At the PBE level, fcc Co shows an elastic constant C12 of 175.3 GPa, an elastic constant C44 of 146.4 GPa, a largest spin moment on one atom of 1.642 μB, a transverse speed of sound in a polycrystal of 3.357 km/s and an elastic Debye temperature of 504.1 K. In the lab, it shows a C12 of 160 GPa (298 K), a C44 of 92 GPa (298 K) and a Debye temperature of 410 K (cubic). In the lab, Co (cubic close-packed (fcc), nanocrystalline, Fm-3m) shows an ordered moment of 1.8 μB (film, 21.6 nm, for Co, 300 K, SQUID magnetometry). In the lab, Co (hcp, P63/mmc) shows a transverse speed of sound of 3037 m/s (polycrystal).
At the r2SCAN level, Ni (started as fcc) shows an elastic constant C12 of 181.7 GPa, an elastic constant C44 of 146.3 GPa, a largest spin moment on one atom of 0.721 μB, a Poisson's ratio (Hill average) of 0.296, a longitudinal speed of sound in a polycrystal of 6.308 km/s and a transverse speed of sound in a polycrystal of 3.396 km/s. Experimentally, it has a C12 of 150 GPa (fcc, single crystal, 300 K), a C44 of 118.5 GPa (single crystal, magnetically saturated), an ordered moment of 0.62 μB (for Ni, neutron scattering), a Poisson's ratio of 0.32 (fcc, polycrystal), a longitudinal speed of sound of 6040 m/s (298 K) and a transverse speed of sound of 3000 m/s (298 K).
At the PBEsol level, CoZnOSe (P3m1) shows an elastic constant C12 of 73.12 GPa, an elastic constant C13 of 67.27 GPa, an elastic constant C33 of 170.9 GPa, an elastic constant C44 of 11.21 GPa, a Poisson's ratio (Hill average) of 0.417 and a longitudinal speed of sound in a polycrystal of 4.293 km/s.
At the r2SCAN level, NaCl-type NdSe shows an elastic constant C12 of 60.12 GPa, an elastic constant C44 of 18.99 GPa, a largest spin moment on one atom of 3.050 μB, a Poisson's ratio (Hill average) of 0.361, a longitudinal speed of sound in a polycrystal of 4.495 km/s and a transverse speed of sound in a polycrystal of 2.096 km/s. When it is measured, the ordered moment is 1.57 μB (cubic, for Nd, 4.2 K).
At the PBE level, bcc Fe (Im-3m) shows an elastic constant C12 of 151.8 GPa, an elastic constant C44 of 102.2 GPa and a largest spin moment on one atom of 2.248 μB. Experimentally, Fe (Im-3m) has a C12 of 135.4 GPa (single crystal, 300 K), a C44 of 117.8 GPa (single crystal, 300 K) and an ordered moment of 2.18 μB (for Fe, spin moment, 3d plus 4s, neutron diffraction).
At the PBEsol level, MnPtP (F-43m) shows an elastic constant C12 of 153.8 GPa, an elastic constant C44 of 16.79 GPa, a largest spin moment on one atom of 3.671 μB and a Poisson's ratio (Hill average) of 0.479.